First-principles data

formula, space group, system, experiment, functional, theoretical energy band gap [eV]
PbSi4C5, "R3m, no. 160", -, -, HSE06+D3(BJ), 1.18
GeSi3O8, "P-4, no. 81", "(001) biaxial strain, ε_∥ = +2.4%, ε_⊥ = 0", -, HSE06@PBE, 6.98
cubic perovskite sodium tantalate, -, strained +4.5% in shear between [110] and [001], "unstrained NaTaO3 (perovskite, Pnma): band gap 4.0 eV (powder, diffuse reflectance)", GW (G₀W₀@PBE), 3.48
CPH6F, -, sheet, -, PBE+D2, 4.06